{"formula": "In3Te4", "sg": "Fd-3m, #227", "xc": "PBEsol", "Hill-averaged Poisson ratio": 0.429}
{"formula": "zinc-blende AlP", "sg": "F-43m", "xc": "optB86b-vdW", "Hill-averaged Poisson ratio": 0.267, "Vickers hardness (empirical model) [GPa]": 7.091, "longitudinal wave speed c_L in a polycrystal [km s⁻¹]": 7.970, "polycrystalline shear wave velocity [km s⁻¹]": 4.491, "Θ_D (elastic) [K]": 542.0, "measured": "microindentation hardness = 5.5 GPa, Debye temperature = 687 K (300 K)"}
{"formula": "PbZrO3", "sg": "Pm-3m", "case": "at 5 GPa", "xc": "PBEsol", "Hill-averaged Poisson ratio": 0.301, "longitudinal wave speed c_L in a polycrystal [km s⁻¹]": 6.081, "polycrystalline shear wave velocity [km s⁻¹]": 3.243, "Θ_D (elastic) [K]": 449.6}
{"formula": "ordered Cd0.75Zn0.25Se", "sg": "P-43m, #215", "xc": "PBEsol+D3(BJ)", "Hill-averaged Poisson ratio": 0.371, "longitudinal wave speed c_L in a polycrystal [km s⁻¹]": 3.780, "polycrystalline shear wave velocity [km s⁻¹]": 1.710, "Θ_D (elastic) [K]": 194.2}
{"formula": "cubic PbHfO3", "sg": "Pm-3m, #221", "xc": "LDA", "Hill-averaged Poisson ratio": 0.286, "longitudinal wave speed c_L in a polycrystal [km s⁻¹]": 5.506, "polycrystalline shear wave velocity [km s⁻¹]": 3.014, "Θ_D (elastic) [K]": 419.5}
{"formula": "rock-salt ScN", "sg": "Fm-3m", "case": "on the lattice of HfN", "xc": "PBEsol", "Hill-averaged Poisson ratio": 0.187, "longitudinal wave speed c_L in a polycrystal [km s⁻¹]": 9.839, "polycrystalline shear wave velocity [km s⁻¹]": 6.106, "Θ_D (elastic) [K]": 892.6, "measured": "unstrained ScN (Fm-3m): Debye temperature = 721 K"}
{"formula": "rocksalt InN", "sg": "Fm-3m, #225", "xc": "r2SCAN", "Hill-averaged Poisson ratio": 0.254, "longitudinal wave speed c_L in a polycrystal [km s⁻¹]": 6.268, "polycrystalline shear wave velocity [km s⁻¹]": 3.598, "Θ_D (elastic) [K]": 510.5, "measured": "InN (P63mc): Debye temperature = 674 K (300 K)"}
{"formula": "cubic perovskite PbSnO3", "case": "under 5 GPa pressure", "xc": "PBEsol", "Hill-averaged Poisson ratio": 0.284, "longitudinal wave speed c_L in a polycrystal [km s⁻¹]": 5.747, "polycrystalline shear wave velocity [km s⁻¹]": 3.154, "Θ_D (elastic) [K]": 443.8}
{"formula": "zincblende TiC", "xc": "r2SCAN", "Hill-averaged Poisson ratio": 0.376, "longitudinal wave speed c_L in a polycrystal [km s⁻¹]": 7.884, "polycrystalline shear wave velocity [km s⁻¹]": 3.515, "Θ_D (elastic) [K]": 500.1, "measured": "TiC (Fm-3m): Poisson's ratio = 0.19, longitudinal speed of sound = 10.12 km/s (ceramic, ultrasonic pulse-echo), transverse speed of sound = 6.1 km/s (ceramic, 96% dense, pulse-echo ultrasonic), Debye temperature = 845 K (calorimetric)"}
{"formula": "diamond (C)", "xc": "rev-vdW-DF2", "Hill-averaged Poisson ratio": 0.069, "Vickers hardness (empirical model) [GPa]": 78.46, "longitudinal wave speed c_L in a polycrystal [km s⁻¹]": 17.94, "polycrystalline shear wave velocity [km s⁻¹]": 12.20, "Θ_D (elastic) [K]": 2215, "measured": "Poisson's ratio = 0.07 (diamond, CVD), Knoop hardness = 8000 kgf/mm² (diamond, natural), longitudinal speed of sound = 18299 m/s (diamond), transverse speed of sound = 12.304 km/s (cubic, 0 K), Debye temperature = 1860 K (diamond, approximate value)"}
{"formula": "Ru3Sb", "sg": "Pm-3m", "xc": "r2SCAN", "Hill-averaged Poisson ratio": 0.373, "longitudinal wave speed c_L in a polycrystal [km s⁻¹]": 5.442, "polycrystalline shear wave velocity [km s⁻¹]": 2.449, "Θ_D (elastic) [K]": 332.8}
{"formula": "NiNbMo2", "sg": "Fm-3m, #225", "case": "using the TiNbMo2 cell parameters", "xc": "r2SCAN", "Hill-averaged Poisson ratio": 0.398}